First-principles data

When hcp Co is calculated with CHGNet 0.3.0 (machine-learned potential), the lowest Γ-point phonon frequency excluding acoustic modes (imaginary reported as negative) is 101.0 cm^-1. When β-NaS (uniaxial [0001] strain of +0.5%) is calculated with PBE+D3(BJ), the cell volume per atom is 21.4 Å^3/atom. Experimentally, unstrained NaS (R-3m) has a volume of 26.23 Å³/atom (diffraction). When a sheet of VSnSe4 is calculated with WC, the electron work function is 5.42 eV. We ran DFT-PBE on Pt2Sn3 in P6_3/mmc, no. 194 (remark: doubtful: it includes the strain energy of another functional's geometry) and found that its formation energy is -0.48 eV per atom. We ran HSE06@PBE on LaNaO6Zr2 in Imm2, no. 44 and found that its theoretical bandgap is 5.60 eV. We ran PBE+D3(BJ) on S4SnV in P2/m, no. 10 (+1.5% (100) biaxial strain) and found that its magnetic moment is 0.13 μ_B/atom. We ran DFT-PBE on InN ((0001) biaxial strain, ε∥ = +2.4%, ε⊥ = 0) and found that its ⟨dNN⟩ is 2.219 Å, its shortest In nearest-neighbour distance is 2.219 Å and its longest In–X distance (X = first-shell neighbor) is 2.224 Å. When Al6Cu2Ru in P-3m1, no. 164 is calculated with rVV10, the near-Fermi-level density of states (DOS, window half-width ≈ 0.2 eV) is 0.385 states/eV per atom. When CN2Ti3 in P-3m1, no. 164 is calculated with GFN1-xTB (tight binding), the single-crystal elastic constant C44 is 108.3 GPa. We ran DFT-PBE on alpha′-Ag3In in Pm-3m, no. 221 ((111) biaxial strain, ε∥ = +1.6%, ε⊥ = 0) and found that its ⟨dNN⟩ is 3.012 Å, its shortest Ag nearest-neighbour distance is 3.012 Å and its longest Ag–X distance (X = first-shell neighbor) is 3.043 Å. When Hf2O6Ti in I4/mmm, no. 139 (external pressure of 4 GPa) is calculated with DFT-PBEsol (remark: doubtful), the electron band mass is 1.34 m_0. When Ge5Si11 in Pm, no. 6 ((010) biaxial strain, ε∥ = +2%, ε⊥ = 0) is calculated with GFN1-xTB (tight binding), the energy difference ΔE with respect to the unstrained lattice is 10.18 meV/atom and the mean biaxial stress (tension positive) is 3.379 GPa. We ran MACE-MPA-0 (machine-learned potential) on CrTe3Zn2 in Imm2, no. 44 and found that its modulus of rigidity (Hill average) is 14.88 GPa and its Young's modulus E in the Hill approximation is 39.74 GPa. We ran DFT-PBE on AlB2-type B2V (external pressure of 16 GPa) and found that its cell volume per atom is 7.5 Å^3/atom. When B2V (P6/mmm) at ambient pressure is measured, the volume is 7.82 Å³/atom (diffraction). We ran PET-MAD-S 1.6 (machine-learned potential) on Ga4B2N3As3 in Cm (remark: without LO-TO splitting) and found that its highest optical phonon frequency at Γ is 1672 cm^-1. When CrGdGe3 in P6_3/mmc, no. 194 is calculated with PET-OMat-S (machine-learned potential), the formation energy is -0.36 eV per atom.